DFT results

formula & symmetry & system & method & remark & result & expt. \\
\hline
cinnabar HgTe & - & +2% (11$\bar{2}$0) biaxial strain & PBEsol & without LO-TO splitting & top zone-centre optical mode 163 1/cm & HgTe (zinc blende, F-43m): highest zone-centre phonon = 116 cm⁻¹ (film, 1.5 K, resonant Raman scattering) \\
rhombohedral TlScF$_6$ & R$\bar{3}$ & under uniaxial strain of +1.2% in the [0001] direction & M06-SX & - & calculated band gap 6.75 eV & - \\
monoclinic BaAgAuF₆ & C2 & - & HSE03 & - & volume 18.6 Å3/atom & - \\
hexagonal TiAs & P$\bar{6}$m2 & - & r2SCAN & - & volume 17.6 Å3/atom & - \\
hexagonal NbAu$_2$ & P6/mmm & P = 8 GPa & PBEsol & - & average DOS within approximately ±0.2 eV of the Fermi level 0.302 states/eV per atom; average electron speed at the Fermi level 6.503 10⁵ m/s & - \\
trigonal Y$_2$O$_2$Se & P$\bar{3}$m1 & +3.6% (0001) biaxial strain & LDA & - & strain energy 29.34 meV atom⁻¹; mean in-plane stress σ$_∥$ (positive = tensile) 7.496 GPa & - \\
cubic Cs$_2$KAuF$_6$ & Fm$\bar{3}$m & - & r2SCAN & doubtful: the cells may be in different spin or electronic states, so their differences needn't come from the stated change; without LO-TO splitting & top zone-centre optical mode 471 1/cm & - \\
WRu2Pt & P4/mmm & - & r2SCAN & - & basal-plane resistivity due to electron-phonon scattering at room temperature 10.40 micro-ohm cm; c-axis electron-phonon resistivity at room temperature 12.19 micro-ohm cm; electron-phonon coupling strength λ 0.322; electronic MFP λ$_e$ (T = 300 K) 12.19 nm & - \\
tetragonal Mg$_3$YCu$_4$ & P4/mmm & - & LDA & - & average DOS within approximately ±0.2 eV of the Fermi level 0.496 states/eV per atom & - \\
tetragonal Si$_5$GeSn$_4$ & I$\bar{4}$m2 & P = 4 GPa & TASK & - & calculated smallest direct gap 0.734 eV & - \\
BaLaZn2Si2 & P-3m1 & - & LDA & doubtful: it includes the strain energy of another functional's geometry & formation energy per atom -0.52 eV atom⁻¹ & - \\
orthorhombic tridymite (SiO$_2$) & C222$_1$ & -1% (100) biaxial strain & PBEsol & - & strain energy 0.778 meV atom⁻¹; mean in-plane stress σ$_∥$ (positive = tensile) -0.836 GPa & - \\
orthorhombic IrGaO$_4$ & Cmmm & - & HSE06 & - & average DOS within approximately ±0.4 eV of the Fermi level 0.313 states/eV per atom & - \\
cubic Y$_3$GaN & Pm$\bar{3}$m & - & HSE06 & doubtful: it includes the strain energy of another functional's geometry & formation energy per atom -1.10 eV atom⁻¹ & - \\
SrCaAg2Cu2Si4 & C222 & - & HSE06 & - & average DOS within approximately ±0.4 eV of the Fermi level 0.261 states/eV per atom; G$_{Hill}$ 49.52 GPa; Young's modulus (Voigt–Reuss–Hill average) 123.6 GPa; ω$_{max}$(Γ) of the simulation cell 421.8 1/cm; energy of mixing ΔE$_{mix}$ (reference states: SrAgCuSi$_2$ and CaAgCuSi$_2$, both in space group I$\bar{4}$m2) 4.086 meV atom⁻¹; Poisson's ratio (Voigt–Reuss–Hill average) 0.248 & - \\
NbAgCo3Ni & R3m & -0.75% biaxial strain in the (0001) plane & MS0 & - & average DOS within approximately ±0.2 eV of the Fermi level 0.551 states/eV per atom; DOS spin polarization near E$_F$ 3.43 %; largest atomic spin magnetic moment 1.394 μB & - \\